crystal	system	measured	functional	remark	calculated largest gap near E_F [eV]	calculated ε(lowest unoccupied) − ε(highest occupied) [eV]
tetragonal double perovskite barium yttrium tantalate	Ca_Y center, 1/4 substitution	undoped Ba2YTaO6 (Fm-3m): band gap 4.6 eV (powder, diffuse reflectance)	GGA-PBEsol	doubtful: the moment doesn't fit the electron count, so bands are partly filled on this k-mesh	3.717	0.000